CsCl-type ZnZr by r2SCAN+rVV10 → bulk modulus 118 GPa
Ti2PTe2 (R-3m) by r2SCAN+rVV10 → volume 22.1 Å³ per atom
half-Heusler SnNiTh by derived from AMSET without the carriers' screening of phonons (r2SCAN's bands fitted to HSE06's, with spin-orbit coupling), and from the phonons' Boltzmann equation (r2SCAN) → peak figure of merit with holes at 600 K for the lattice scaled from 300 K 0.703
Si2Te3 (P-31m) by r2SCAN+rVV10 → volume 28.3 Å³ per atom
ThTb3N4 (Cmmm) by DFT-r2SCAN (remark: 4f moments left out) → net magnetic moment 0.00 μB per atom
VMn2O5 (C2/c) by r2SCAN, quasi-harmonic to first order → mean linear thermal expansion at 300 K by r2SCAN 6.4 10⁻⁶/K, mean linear thermal expansion from 300 to 1000 K by r2SCAN 7.8 10⁻⁶/K, mean Grüneisen parameter at 300 K by r2SCAN 0.82, thermal pressure coefficient at 300 K by r2SCAN 2.14 MPa/K
(102) Y2B4C surface (Immm) by DFT-r2SCAN → work function 3.07 eV
GaOF (Pmn21) by TASK → computed excess of the least direct gap over the band gap in TASK 0.00 eV
calcite-type GaBO3 (R-3c) by DFT-HSE06 → lattice thermal conductivity along a at 300 K by the Boltzmann equation in HSE06 15.54 W/(m K), lattice thermal conductivity along b at 300 K by the Boltzmann equation in HSE06 15.54 W/(m K), lattice thermal conductivity along c at 300 K by the Boltzmann equation in HSE06 15.87 W/(m K), free path beyond which half of the heat is carried at 300 K by the Boltzmann equation in HSE06 35.4 nm, mean lattice thermal conductivity with one isotope of each element at 300 K by the Boltzmann equation in HSE06 15.94 W/(m K), share of the heat-carrying phonons' scattering that is by four-phonon collisions at 300 K by the Boltzmann equation in HSE06 2.9 %
BiGd3O3 (C2/m) by DFT-r2SCAN (remark: without scattering by spins) → lattice thermal conductivity along a at 300 K by the Boltzmann equation in r2SCAN 2.20 W/(m K), lattice thermal conductivity along b at 300 K by the Boltzmann equation in r2SCAN 3.54 W/(m K), lattice thermal conductivity along c at 300 K by the Boltzmann equation in r2SCAN 1.91 W/(m K), mean lattice thermal conductivity with one isotope of each element at 300 K by the Boltzmann equation in r2SCAN 2.50 W/(m K), lattice thermal conductivity in its best direction at 300 K by the Boltzmann equation in r2SCAN 3.54 W/(m K)
Dy2BC (C2/m), (60-1) surface by DFT-r2SCAN → surface energy 1.49 J/m²
Sc3ZrO (P4/mmm) by r2SCAN+rVV10 → volume 18.7 Å³ per atom
ZrRa4O6 (R-3c) by Boltzmann equation in r2SCAN → share of the lattice thermal conductivity that is tunnelling between modes at 300 K by the Boltzmann equation in r2SCAN 17.58 %, ratio of the best direction's lattice thermal conductivity to the worst's at 300 K by the Boltzmann equation in r2SCAN 1.49, lattice thermal conductivity in r2SCAN at 300 K in the worst direction 1.44 W/(m K), mean width of the phonons, as a share of their frequency, at 300 K by the Boltzmann equation in r2SCAN 3.60 %, mean lattice thermal conductivity at 300 K by the Boltzmann equation in r2SCAN 1.68 W/(m K)
MnVO4 (Imma) by r2SCAN+U+rVV10 → formation energy -2.20 eV per atom
Co3Fe (Fm-3m) by DFT-r2SCAN → density 8.65 g/cm³, energy above competing phases 29 meV/atom, cohesive energy 4.77 eV/atom, states at Fermi level 0.89 per eV per atom
PtFe2 (I4/mmm) by DFT-r2SCAN → density 12.83 g/cm³, energy above competing phases 51 meV/atom, cohesive energy 5.20 eV/atom, states at Fermi level 0.86 per eV per atom
Nb2Te9 (P-1) by Boltzmann equation in r2SCAN+rVV10 → share of the lattice thermal conductivity that is tunnelling between modes at 300 K by the Boltzmann equation in r2SCAN 9.41 %, ratio of the best direction's lattice thermal conductivity to the worst's at 300 K by the Boltzmann equation in r2SCAN 5.95, lattice thermal conductivity in its worst direction at 300 K by the Boltzmann equation in r2SCAN 0.27 W/(m K), mean width of the phonons, as a share of their frequency, at 300 K by the Boltzmann equation in r2SCAN 1.93 %, mean lattice thermal conductivity at 300 K by the Boltzmann equation in r2SCAN 0.77 W/(m K)
Os3Y2B5 (C2) by DFT-r2SCAN → bulk modulus 180 GPa
In3ZrMg2 (Cmmm) by DFT-r2SCAN → product of λ and the phonons' mean square energy in r2SCAN, with any correction for spin-orbit coupling 73 meV², logarithmic mean energy of the phonons that couple 14.9 meV
beta-GaLiO2 by r2SCAN+rVV10 → volume 10.6 Å³ per atom [observed: volume = 10.75 Å³/atom (diffraction)]
Al2Co (Fd-3m) by DFT-r2SCAN → density 4.79 g/cm³, energy above competing phases 45 meV/atom, cohesive energy 4.36 eV/atom, states at Fermi level 0.50 per eV per atom
Sn4As3 (R-3m) by isotropic Eliashberg theory in r2SCAN → superconducting temperature by isotropic Eliashberg theory in r2SCAN 0.7 K [observed: superconducting temperature = 1.2 K (laitakarite type)]
Sn2Sb2Se5 (P-3m1) by r2SCAN+rVV10 → bulk modulus 40 GPa
CuYS2 (Pnma) by r2SCAN's bands fitted to HSE06's (with spin-orbit coupling) → band gap of the bands used, in HSE06 with spin-orbit coupling 2.66 eV
AlAgSc2 (Fm-3m) by DFT-r2SCAN → root-mean-square Fermi velocity 4.08 10⁵ m/s, plasma frequency along a 3.48 eV, plasma frequency along b 3.48 eV, plasma frequency along c 3.48 eV
TiCu2Te3 (C2/m), wavelength: 2500, thickness: 10 by r2SCAN+rVV10 (remark: only rough, in a semimetal) → ratio of the second-greatest to the greatest of the three principal plasma energies 0.40
orthorhombic PbO by r2SCAN+rVV10 → volume 19.2 Å³ per atom [observed: volume = 19.30 Å³/atom (diffraction)]
(C5H6N5)2Cl2·H2O (P2/c) by HSE06+D3 → net magnetic moment 0.00 μB per atom
SmAlO3 (Pnma) by DFT-HSE06 (remark: 4f levels left out) → computed band gap 6.37 eV
CsCuHfTe3 (P21/m) by DFT-HSE06 → lattice thermal conductivity along a at 300 K by the Boltzmann equation in HSE06 0.38 W/(m K), lattice thermal conductivity along b at 300 K by the Boltzmann equation in HSE06 1.16 W/(m K), lattice thermal conductivity along c at 300 K by the Boltzmann equation in HSE06 0.41 W/(m K), free path beyond which half of the heat is carried at 300 K by the Boltzmann equation in HSE06 10.0 nm, mean lattice thermal conductivity with one isotope of each element at 300 K by the Boltzmann equation in HSE06 0.70 W/(m K), share of the heat-carrying phonons' scattering that is by four-phonon collisions at 300 K by the Boltzmann equation in HSE06 18.4 %
vacancy-ordered double perovskite TiCs2Cl6 by r2SCAN+rVV10 → formation energy -2.24 eV per atom [observed: formation enthalpy = -2.069 eV/atom]
(310) Au2Y5 surface (C2/c) by DFT-r2SCAN → surface energy 1.21 J/m²